Task: estimate the r2SCAN meta-GGA result for ordered VGa2.5Al0.5 [No. 123].
Answer: density 6.93 g/cm³, energy above competing phases 41 meV/atom, cohesive energy 3.60 eV/atom and states at Fermi level 0.18 per eV per atom

Q: What does r2SCAN with independent particles and HSE06's gap give for tetragonal hafnium oxide (gap: HSE06, wavelength: 589, thickness: 500)?
A: The electronic permittivity by independent particles is 4.42.
As measured, HfO2 (phase not stated) has an electronic permittivity of 4 (from refractive index squared).

Task: estimate the r2SCAN meta-GGA result for Cu6NaRbS4 [No. 63].
Answer: net magnetic moment 0.00 μB per atom

Q: What does r2SCAN+rVV10 give for zinc-blende CuCl [F-43m]?
A: The volume is 18.9 Å³ per atom.
In the lab, it shows a volume of 19.90 Å³/atom (diffraction).